Calculated properties

Q: What does r²SCAN+U give for MnOsO4 [C2/m, No. 12]?
A: The largest atomic moment is 3.28 μB, the magnetisation is 0.00 T and the lead of parallel spins over the best other order is -34.8 meV per magnetic atom.

Q: What does r2SCAN give for FeAg7O2 [R-3m, No. 166]?
A: The largest atomic moment is 3.81 μB, the magnetisation is 0.00 T, the size of the spin polarisation at Fermi level is 0.0 % and the lead of parallel spins over the best other order is -35 meV per magnetic atom.

Task: estimate the r2SCAN result for HfFe8Al4 [I4/mmm, No. 139].
Answer: largest atomic moment 2.80 μB, magnetisation 1.26 T, size of the spin polarisation at Fermi level 3 % and lead of parallel spins over the best other order 180.8 meV per magnetic atom

Q: What does r2SCAN give for Cs12Cu11O12 [C2, No. 5] (remark: the magnetic order is undecided)?
A: The largest atomic moment is 0.52 μB, the magnetisation is 0.01 T and the lead of parallel spins over the best other order is 0.0 meV per magnetic atom.

As measured, MnPt (P4/mmm) has an ordered moment of 4.3 μB (for Mn, at room temperature).
Q: What does r2SCAN give for MnPt [Pm-3m]?
A: The largest atomic moment is 4.00 μB, the magnetisation is 0.22 T, the size of the spin polarisation at Fermi level is 10 % and the lead of parallel spins over the best other order is -194.3 meV per magnetic atom.

Q: What does r²SCAN+U give for MnFeO3 [P-1, No. 2]?
A: The largest atomic moment is 3.88 μB, the magnetisation is 0.23 T and the lead of parallel spins over the best other order is -147 meV per magnetic atom.

Task: estimate the r²SCAN+U result for Sr3NiPtO6 [R-3c, No. 167].
Answer: largest atomic moment 1.70 μB, magnetisation 0.00 T and lead of parallel spins over the best other order -1 meV per magnetic atom

Q: What does r²SCAN+U+rVV10 give for Rb3Mn2F9 [R-3m] (remark: the magnetic order is undecided)?
A: The largest atomic moment is 3.38 μB, the magnetisation is 0.45 T, the size of the spin polarisation at Fermi level is 100 % and the lead of parallel spins over the best other order is 0.0 meV per magnetic atom.